Computed values

When Ti2BTe [#166] is calculated with SCAN, the calculated electronic band gap is 0.00 eV.
As measured, unstrained Si (diamond, Fd-3m) has a highest zone-centre phonon of 520.2 cm⁻¹ (single crystal, 298 K, Raman scattering). We ran r²SCAN on BC8 Si (-1.5% strain applied along the [001] axis) (remark: without LO-TO splitting) and found that its maximum zone-center phonon frequency (no LO-TO splitting) is 471 cm-1.
We ran r²SCAN on AgSc4AlSe8 [#111] and found that its density ρ is 3.875 g cm⁻³, its average nearest-neighbor distance is 2.490 Å, its unit-cell parameter a is 5.983 Å, its unit cell dimension c is 11.33 Å and its avg. NN distance at the Sc site (4 neighbors) is 2.578 Å.
When KTlCu2Br2Cl2 [#5] is calculated with SCAN (remark: doubtful: it includes the strain energy of another functional's geometry), the formation enthalpy is -1.04 eV/atom.
When Fe2Ni3Au [#123] is calculated with MS-PBEl (remark: doubtful: it includes the strain energy of another functional's geometry), the formation enthalpy is -0.01 eV/atom.
We ran HSE03 on Ta3Mo [#71] (remark: without LO-TO splitting) and found that its maximum zone-center phonon frequency (no LO-TO splitting) is 217 cm-1.
When ordered Al0.5Ga0.5Te [#8] is calculated with rVV10, the hole eff. mass (directional harmonic avg.) is 0.374 m_0, the polycrystalline shear modulus in the Voigt-Reuss-Hill approximation is 13.99 GPa, the E_VRH is 35.32 GPa, the highest phonon frequency at q = 0 for the cell used in the calculation is 357.5 cm-1, the mixing energy relative to GaTe and AlTe in the C2/m structure is -10.81 meV/atom and the Poisson's ratio (Hill) is 0.262.
When PbCd3Se4 [#121] is calculated with SevenNet-0+D3(BJ) (machine-learned potential), the formation enthalpy is -0.51 eV/atom.
We ran r²SCAN on Sc2HfPt2 [#164] and found that its density ρ is 10.69 g cm⁻³, its average nearest-neighbor distance is 2.791 Å, its unit-cell parameter a is 4.532 Å, its unit cell dimension c is 5.752 Å and its avg. NN distance at the Pt site (11 neighbors) is 2.935 Å.
We ran WC on γ-Ge3N4 (+2% [001] uniaxial strain, lateral dimensions fixed) and found that its calculated direct band gap is 1.953 eV.
In the lab, unstrained MnSi (P213) shows a band gap of 0 eV (a metal, no gap). When FeSi-type MnSi ((001) in-plane biaxial strain of +2.25%, no out-of-plane cell relaxation) is calculated with optB86b-vdW, the calculated electronic band gap is 0.00 eV.
When CuAgGa2Br8 [C2] (at 1.5 GPa) is calculated with HSE06, the calculated direct band gap is 3.464 eV.
We ran LAK on ordered Na0.5K0.5TlBr2 [#65] and found that its mixing energy relative to NaTl3Br4 and NaK3Br4 in the Cmmm structure is 12.77 meV/atom.
When ordered Sn0.4Ge0.6 [#160] is calculated with r2SCAN-L (remark: doubtful: it includes the strain energy of another functional's geometry), the formation enthalpy is 0.04 eV/atom.
When Sm2Rh6BC [#225] is calculated with HSE06, the magnetic moment per atom is 0.94 μB per atom.
We ran SevenNet-l3i5+D3(BJ) (machine-learned potential) on TiP2O6F2 [#147] (remark: without LO-TO splitting) and found that its maximum zone-center phonon frequency (no LO-TO splitting) is 1096 cm-1.
We ran PET-OMAD-S (machine-learned potential) on Pt3In4 [#65] and found that its polycrystalline shear modulus in the Voigt-Reuss-Hill approximation is 33.58 GPa, its E_VRH is 92.20 GPa, its Poisson's ratio (Hill) is 0.373, its polycrystalline P-wave velocity is 3.580 km s⁻¹, its S-wave velocity of the polycrystalline material is 1.612 km s⁻¹ and its Θ_D (elastic) is 202.2 K.
When PbNb2GaSb2 [#115] (lattice parameters set to GeNb2GaSb2 values) is calculated with MS2, the mean density of states in a window of roughly ±0.2 eV centred on E_F is 0.363 states/eV per atom.
When Ti2Cu3Ga [#123] is calculated with r²SCAN, the mean atomic volume is 13.9 Å^3/atom.
We ran r²SCAN on ordered Ge0.75Si0.25 [#115] and found that its mean atomic volume is 22.1 Å^3/atom.
When TaAu [#129] (periodic 4/4 multilayer) is calculated with r²SCAN, the density ρ is 17.77 g cm⁻³, the average nearest-neighbor distance is 2.836 Å, the unit-cell parameter a is 3.393 Å, the unit cell dimension c is 12.27 Å, the avg. distance from Ta to its 8 NNs is 2.858 Å and the avg. distance from Au to its 8 NNs is 2.838 Å.
We ran optB88-vdW on ordered Ba0.5Ca0.5NiRuGe2 [#21] and found that its mean density of states in a window of roughly ±0.2 eV centred on E_F is 0.414 states/eV per atom.
Experimentally, Al0.75Ga0.25N (alloy, wurtzite, P63mc) has a band gap of 5.25 eV (film, 300 K, deep-UV photoluminescence). We ran GLLB-SC on GaAl3N4 [P-4m2] (-1% biaxial strain in the (100) plane) and found that its calculated direct band gap is 5.439 eV.
We ran CHGNet 0.3.0+D3(BJ) (machine-learned potential) on KSc2FeO6 [R-3] (on the lattice of KLa2FeO6) (remark: without LO-TO splitting) and found that its maximum zone-center phonon frequency (no LO-TO splitting) is 562 cm-1.
When CaAg3Al2 [Cmmm] is calculated with PBEsol (remark: without LO-TO splitting), the maximum zone-center phonon frequency (no LO-TO splitting) is 387 cm-1.
When Rh3Zn2Sb [#164] is calculated with LDA (remark: doubtful: it includes the strain energy of another functional's geometry), the formation enthalpy is -0.42 eV/atom.
We ran HSEsol on MoRuRhPt [#47] and found that its mean atomic volume is 13.8 Å^3/atom.
When V3Mo3Al2C4 [#164] is calculated with HSE06, the mean atomic volume is 11.4 Å^3/atom.
We ran r²SCAN on AlB7P8 [P3m1] and found that its mean atomic volume is 12.7 Å^3/atom.
We ran PET-OMat-S (machine-learned potential) on ReNi5 [#189] and found that its elastic stiffness coefficient c44 is 66.32 GPa, its Poisson's ratio (Hill) is 0.330, its polycrystalline P-wave velocity is 5.509 km s⁻¹, its S-wave velocity of the polycrystalline material is 2.777 km s⁻¹ and its Θ_D (elastic) is 412.1 K.
When Rb2CdF2Cl2 [#139] (under 1.5 GPa) is calculated with HSE06, the calculated direct band gap is 5.657 eV.
We ran PBEsol on FrPtH [#63] and found that its mean atomic volume is 25.9 Å^3/atom.